Simulation summary

DFT-PBE gives BaBi4CaMg4 (space group #10) a calculated direct gap E_g,dir of 0.448 eV.
HSE06@PBE gives NaYF4 (space group R-3m) a calculated direct gap E_g,dir of 9.287 eV.
DFT-HSE06 predicts that CdO4Sn3 (space group #99) has a calculated direct gap E_g,dir of 1.865 eV.
DFT-PBE gives Br3CsCu2 (space group #63) a calculated direct gap E_g,dir of 1.452 eV. As measured, Br3CsCu2 (Cmcm) has an optical gap of 3.89 eV (powder, photoluminescence excitation peak at room temperature).